Pb substituting for Ge in orthorhombic CuGeO3 (Pmma) (1 in 8) was studied in MACE-MPA-0+D3(BJ) (machine-learned potential) (remark: not the ground state), where its substitution energy equals 3.00 eV.
Within r²SCAN+SOC, neutral Pd on the Sn site (site 2 of 2) in Pd15AuSn4 (P4/mmm) (vs. pure elements, 40 atoms/cell) (remark: doubtful: it includes the strain energy of another functional's geometry) is found to have a formation energy of 1.93 eV.
Within v2-sregTM, Ti4ZnInO2 (P-6m2) is found to have a density of states within about 0.4 eV of the Fermi level of 0.678 states/eV per atom.
an Al2SiSe(110) slab (I-42d) (10.1 Å thick) was studied in LDA, where its ionization energy equals 5.29 eV.
Neutral Ni on the As site (next to 3 Co and 6 Ni) in CoNiAs (P-62m) (27-atom host supercell) was studied in r2SCAN (remark: doubtful), where its density of states within about 0.4 eV of the Fermi level equals 0.686 states/eV per atom, its spin polarisation near the Fermi level equals -22.23 %, its net spin moment of the cell equals 6.94 μB and its largest spin moment on one atom equals 1.761 μB.
Within AM05, a Ba4CaZn(101) slab (P4/mmm) (8.0 Å thick) is found to have a surface energy of 0.70 J/m2.
Se replacing O in SrB2MnO6 (R-3) (1 out of 24) was studied in HSE06, where its calculated widest gap near the Fermi level equals 2.293 eV, its calculated gap between filled and empty levels equals 2.293 eV, its net spin moment of the cell equals 12 μB and its largest spin moment on one atom equals 2.897 μB.
Neutral Y on the Os site in Ra2YOsO6 (I4/mmm) (vs. pure elements, 40 atoms/cell) was studied in PBEsol (remark: not the ground state), where its formation energy equals -3.73 eV.
Bi replacing Sb (site 1 of 2) in Sc8SnSb5 (I-4) (1 out of 10) was studied in r2SCAN, where its substitution energy equals 0.66 eV.
As substituting for Se (3-fold site) in BaSiSe3 (C2/m) (4.17% As) was studied in optB86b-vdW, where its net spin moment of the cell equals 1.003 μB and its largest spin moment on one atom equals 0.298 μB.
a Rh2Co3(101) slab (I4/mmm) (10.3 Å thick) was studied in WC, where its density of states within about 0.2 eV of the Fermi level equals 1.418 states/eV per atom, its spin polarisation near the Fermi level equals -21.38 % and its largest spin moment on one atom equals 1.911 μB.
Within r2SCAN, Ni replacing Cr (site 1 of 2) in ScVCr2O6 (R3) (1 out of 8) (remark: doubtful) is found to have a calculated widest gap near the Fermi level of 0.610 eV and a calculated gap between filled and empty levels of 0.000 eV.
Within r2SCAN, neutral Ta on the Sn site in Ta6CoSn2 (P31m) (27-atom host supercell) is found to have a density of states within about 0.4 eV of the Fermi level of 0.649 states/eV per atom.
Ge replacing Ga (14-fold site) in Ir3PtGa4 (P4/mmm) (1 out of 16) was studied in N12, where its density of states within about 0.4 eV of the Fermi level equals 0.269 states/eV per atom.
Within r2SCAN, a CaZrP2(11-20) slab (R3m) (3.8 Å thick) is found to have a mean distance to the nearest neighbour of 2.537 Å, a distance between the film's outermost nuclei of 2.285 Å and a shortest distance between two atoms of 2.473 Å.
a wurtzite-derived Mg2SbN3(110) slab (5.1 Å thick) was studied in HISS+SOC, where its calculated band gap equals 2.48 eV.
Ti replacing Sc in Sc2In2AlN5 (R-3m) (1 out of 8) was studied in SevenNet-l3i5 (machine-learned potential), where its substitution energy equals 0.88 eV.
Within PBEsol, Br substituting for Cl in ZnN4H8Cl2 (C2/m) (1 in 6) is found to have a substitution energy of 0.28 eV.
a Mg4Pt2Ag(0001) slab (R-3m) (14.2 Å thick) was studied in HSEsol, where its calculated band gap equals 0.00 eV.
Within r2SCAN, Cu6Ru6NbIr3 (P3m1) is found to have a calculated band gap of 0.00 eV.
a LaAuAgGe2(100) slab (I-4m2) (4.4 Å thick) was studied in MS-B86bl (remark: doubtful: it includes the strain energy of another functional's geometry), where its surface energy equals 0.99 J/m2.
Experimentally, undoped CdS (P63mc) has a band gap of 2.5 eV. A neutral S vacancy (site 3 of 3) in CdS (R3m) (24-atom host supercell) was studied in LDA, where its calculated widest gap near the Fermi level equals 1.355 eV and its calculated gap between filled and empty levels equals 1.355 eV.
an InGaAl2O6(001) slab (C2/c) (7.8 Å thick) was studied in PBEsol, where its ionization energy equals 6.68 eV.
A 2D sheet of AcPtI was studied in HISS, where its ionization energy equals 5.13 eV.